crystal	symmetry	system	theory	remark	result	experiment
WSiC$_2$	P6$_3$mc, no. 186	neutral missing silicon atom, periodic cell with 32 atoms	r2SCAN+rVV10	-	electronic density of states near the Fermi level (within about 0.4 eV) 0.349 states/eV per atom	-
ordered In$_{0.6}$Ga$_{0.4}$P$_{0.2}$As$_{0.8}$	Imm2, no. 44	-	GGA-PBE	without LO-TO splitting	highest Γ-point phonon frequency 308 cm^-1	-
PdWSi	Pnma, no. 62	(001) surface plane, 3.7-Å-thick slab	GGA-PBE	-	workfunction 4.4 eV	-
delafossite CuInO2	R-3m	(10-10) surface, 4.8 Å film	PBE+D3(BJ)	-	workfunction 5.2 eV	-
Zn$_2$MgSe$_3$	P3m1, no. 156	(11-20) surface plane, 8.1-Å-thick slab	HSE	-	theoretical band gap 3.2 eV	-
NiTaSi	F-43m, no. 216	(110) surface plane, 7.9-Å-thick slab	GGA-PBEsol	-	workfunction 4.9 eV	-
ordered In$_{0.5}$Al$_{0.5}$N	R3m, no. 160	-	GGA-PBEsol	-	lattice parameter a 3.300 Å; cell parameter along the c axis 16.39 Å; calculated density 5.471 g/cm³; mean NN distance 1.951 Å; average nearest-neighbor distance around Al (CN = 4) 1.953 Å	-
In2SeS	R3m	sheet, 2 layers	LDA	doubtful	VBM depth below vacuum 6.1 eV	-
MoW$_2$Si$_6$	C222, no. 21	(001) surface plane, 19.9-Å-thick slab	r²SCAN	-	workfunction 4.2 eV	-
InAlYN$_3$	P3m1, no. 156	-	GGA-PBEsol	-	atomic volume 12 A^3/atom	-
AlBN$_2$	R3m, no. 160	(11-20) surface plane, 4.3-Å-thick slab	GGA-PBE	-	mean NN distance 1.578 Å; slab thickness between the outermost nuclei 3.090 Å; shortest interatomic distance 1.444 Å	-
Al$_2$GaN$_3$	Cm, no. 8	mercury-for-aluminum substitution (site 4 of 4), 1-in-12 replacement	SCAN	-	theoretical largest E$_g$ near the Fermi energy 2.410 eV; theoretical energy gap between occupied and unoccupied states 0.000 eV	Al2GaN3 (alloy, P63mc): band gap 4.87 eV (film, optical transmittance and reflectance)